Computed values

Within SevenNet-l3i5+D3(BJ) (machine-learned potential), M-TaYO4 (space group #15) is found to have a cell volume per atom of 12.4 Å^3/atom. As measured, TaYO4 (P2/c) has a volume of 12.22 Å³/atom (diffraction).
Within Tersoff (force field), hexagonal diamond (C) is found to have a cell volume per atom of 5.7 Å^3/atom. Experimentally, it has a volume of 5.56 Å³/atom (diffraction).
ZrSn2S6 (space group C2/m) was studied in MACE-MPA-0+D3(BJ) (machine-learned potential), where its cell volume per atom equals 22.2 Å^3/atom.
ordered CoAgSi0.5Ge1.5 (space group #6) was studied in DFT-PBEsol, where its cell volume per atom equals 14.8 Å^3/atom.
ordered Sb2Se1.5Te1.5 (space group #12) was studied in rev-vdW-DF2, where its cell volume per atom equals 29.9 Å^3/atom.
Within r2SCAN+D3(BJ), MgZn2Te3 (space group Imm2) is found to have a cell volume per atom of 29.7 Å^3/atom.
Within PBE+D3(BJ), ordered W0.75Mo0.25SeTe0.75S0.25 (space group #6) is found to have a cell volume per atom of 21.2 Å^3/atom.
indium aluminum oxide (InAlO3) (space group #155) was studied in SevenNet-0 (machine-learned potential), where its cell volume per atom equals 10.9 Å^3/atom.
ordered SrZr0.5Ti0.5O3 (space group #123) was studied in SevenNet-0+D3(BJ) (machine-learned potential), where its cell volume per atom equals 13.3 Å^3/atom.
ordered Hf0.75Zr0.25Se2 (space group #12) was studied in PET-OMAD-S+D3(BJ) (machine-learned potential), where its cell volume per atom equals 22.5 Å^3/atom.
Within PET-OMat-S (machine-learned potential), NiFe (space group R-3m) is found to have a cell volume per atom of 11.2 Å^3/atom. Experiment gives NiFe (P4/mmm) a volume of 11.49 Å³/atom (diffraction).
Within PET-OMat-S (machine-learned potential), the Ni-Cu-Ag-In compound Ni6CuAg2In3 (space group #187) is found to have a cell volume per atom of 16.2 Å^3/atom.
Hf3AlN (space group Cmcm) was studied in DFT-PBEsol, where its cell volume per atom equals 16.4 Å^3/atom.
Within DFT-PBEsol, ordered MgCrPBr0.5Cl0.5 (space group #35) is found to have a cell volume per atom of 23.3 Å^3/atom.
the Ga-Sn compound Ga3Sn (space group #8) was studied in PET-OMat-S (machine-learned potential), where its cell volume per atom equals 23.1 Å^3/atom.
ordered In0.6Al0.4As0.4Sb0.6 (space group #44) was studied in DFT-PBE, where its cell volume per atom equals 30.9 Å^3/atom.